When Hf$_{3}$CN$_{2}$ [P2/m] (+2% equibiaxial strain in (100)) is calculated with r²SCAN, the average volume per atom is 12.1 Å3/atom.
We ran PBEsol on cubic perovskite caesium cadmium chloride (+3% equibiaxial strain in (001)) and found that its computed energy band gap is 1.53 eV. Experimentally, unstrained CsCdCl3 (P63/mmc) has an optical gap of 4.75 eV (optical absorption).
We ran r²SCAN on W$_{2}$MoN$_{3}$ [Amm2] and found that its density of electronic states g(E) within roughly 0.2 eV on either side of the Fermi level is 0.517 states/eV per atom.
We ran r²SCAN on a sheet of HfSSe (remark: doubtful) and found that its CBM depth below vacuum is 4.89 eV.
When a freestanding sheet of VSn$_{3}$S$_{8}$ is calculated with rSCAN (remark: doubtful: a missing or small moment may come from starting with too little spin, or none), the work function is 6.24 eV.
When fcc hafnium is calculated with PBEsol (remark: doubtful), the ρ is 13.78 g/cm3, the mean distance to the closest neighbouring atom is 3.122 Å, the lattice parameter a is 4.415 Å and the ⟨d$_{NN}$⟩ (Hf site, 12-fold coordination) is 3.122 Å. When Hf (hcp, P63/mmc) is measured, the density is 13.2 g/cm³.
When ordered W$_{0.5}$Mo$_{0.5}$S$_{1.25}$Se$_{0.75}$ [Pm] (+2.4% strain along the [100] axis, no transverse cell relaxation) is calculated with HSE06@PBE, the computed lowest direct band-gap energy E$_{dir}$ is 1.792 eV.
When PbGeTi2O6 [P4/mmm] is calculated with PBEsol, the ρ is 6.709 g/cm3, the mean distance to the closest neighbouring atom is 2.086 Å, the lattice parameter a is 3.880 Å, the cell length c is 7.751 Å and the ⟨d$_{NN}$⟩ (Ge site, 12-fold coordination) is 2.711 Å.